First-principles data

Formula & Space group & Case & Theory & Remark & Result & measured \\
\hline
La2ZrScGa4 & P4/mmm, tetragonal & - & mTASK & - & density of states within about 0.2 eV of the Fermi level 0.546 states/eV per atom & - \\
dichromium carbide & I4/mcm, tetragonal & - & DFT (PBEsol) & - & density of states within about 0.2 eV of the Fermi level 0.873 states/eV per atom & - \\
Sc2CuC2 & C2/m & -3% uniaxial strain along [001] & r2SCAN meta-GGA & - & density of states within about 0.2 eV of the Fermi level 0.326 states/eV per atom; energy relative to the unstrained cell 3.491 meV/atom; uniaxial stress, positive in tension -2.534 GPa & - \\
Ta4IrZn3 & Pmmm & - & N12 & - & density of states within about 0.2 eV of the Fermi level 0.530 states/eV per atom & - \\
SrFe2Se4 & I4/m, tetragonal & under biaxial strain of +2.4% in the (001) plane, other dimensions fixed & v2-sregTM & - & density of states within about 0.2 eV of the Fermi level 0.757 states/eV per atom; spin polarisation near the Fermi level 22.13 %; largest spin moment on one atom 2.246 μB & - \\
Hf3Ta3In2 & I4mm, tetragonal & - & SOGGA & - & density of states within about 0.2 eV of the Fermi level 0.720 states/eV per atom & - \\
UCu2P2 & P-3m1, trigonal & (10-10) in-plane biaxial strain of +1.5% & TM & - & density of states within about 0.2 eV of the Fermi level 0.522 states/eV per atom; spin polarisation near the Fermi level 98.12 %; largest spin moment on one atom 1.989 μB & unstrained UCu2P2 (P-3m1): ordered moment = 2 μB (for U) \\
V4AuAlSi2 & P-6m2 & - & OFR2 & - & density of states within about 0.2 eV of the Fermi level 0.748 states/eV per atom & - \\
Co3Rh2PtNi2 & Cm & - & DFT (PBEsol) & - & density of states within about 0.2 eV of the Fermi level 1.248 states/eV per atom; spin polarisation near the Fermi level -33.02 %; largest spin moment on one atom 1.890 μB & - \\
Pd2Ge & P4/nmm & -1.2% biaxial strain in the (001) plane & DFT (PBEsol) & - & density of states within about 0.2 eV of the Fermi level 0.171 states/eV per atom; energy relative to the unstrained cell 3.663 meV/atom; mean in-plane stress, positive in tension -3.300 GPa & - \\
IrAg7 & Fm-3m & at 6 GPa & r2SCAN meta-GGA & - & density of states within about 0.2 eV of the Fermi level 0.363 states/eV per atom & - \\
HfVIr6 & Fm-3m, cubic & - & r2SCAN meta-GGA & - & density of states within about 0.2 eV of the Fermi level 0.496 states/eV per atom & - \\
ZrCoNiZn & F222 & +3% biaxial strain in the (110) plane & HSE06 hybrid DFT & - & density of states within about 0.2 eV of the Fermi level 0.313 states/eV per atom; mean Fermi velocity 5.908 10⁵ m/s & - \\
Nb3Ir2 & P4/mmm, tetragonal & cell parameters taken from V3Ir2 & DFT (PBEsol) & doubtful & density of states within about 0.2 eV of the Fermi level 0.758 states/eV per atom & - \\
Ti2Zr2CN3 & R-3m, rhombohedral & cell parameters taken from Hf2Zr2CN3 & r2SCAN meta-GGA & - & density of states within about 0.2 eV of the Fermi level 0.376 states/eV per atom & - \\
PdCu6Ge & P-6m2, hexagonal & - & SCAN & - & density of states within about 0.2 eV of the Fermi level 0.292 states/eV per atom & - \\
TiCoCu & I4mm & - & DFT (PBEsol) & - & density of states within about 0.2 eV of the Fermi level 0.787 states/eV per atom; mean Fermi velocity 2.078 10⁵ m/s; spin polarisation near the Fermi level -10.51 %; largest spin moment on one atom 0.430 μB & - \\
Mg3Pt2In2 & R-3m & on the lattice of Mg3Ni2In2 & r2SCAN+rVV10 & - & density of states within about 0.2 eV of the Fermi level 0.262 states/eV per atom & - \\
Ta3Ru3Pd2 & Pmmm & -2.25% biaxial strain in the (100) plane & r2SCAN meta-GGA & - & density of states within about 0.2 eV of the Fermi level 0.691 states/eV per atom; energy relative to the unstrained cell 19.52 meV/atom; mean in-plane stress, positive in tension -9.312 GPa & - \\
Ca4Ni4Ga & C2/m, monoclinic & - & DFT (PBEsol) & - & density of states within about 0.2 eV of the Fermi level 0.538 states/eV per atom & - \\
BaHgGe & P6_3/mmc, hexagonal & cell parameters taken from BaHgSn & PBEsol+D3(BJ) & doubtful & density of states within about 0.2 eV of the Fermi level 0.141 states/eV per atom & - \\
Zr2InN & P63/mmc & -0.8% biaxial strain in the (0001) plane & r2SCAN meta-GGA & - & density of states within about 0.2 eV of the Fermi level 0.396 states/eV per atom; energy relative to the unstrained cell 1.705 meV/atom; mean in-plane stress, positive in tension -2.008 GPa & - \\
Y3Tl & Pm-3m, cubic & - & HSE06 hybrid DFT & - & density of states within about 0.2 eV of the Fermi level 1.333 states/eV per atom; mean Fermi velocity 2.616 10⁵ m/s; shear modulus (Hill average) 21.74 GPa; Young's modulus (Hill average) 56.48 GPa; elastic constant C11 72.65 GPa; elastic constant C12 33.96 GPa & - \\
CrAg2 & Cmcm & on the lattice of CrPt2 & SOGGA & - & density of states within about 0.2 eV of the Fermi level 0.658 states/eV per atom; spin polarisation near the Fermi level 33.11 %; largest spin moment on one atom 3.458 μB & - \\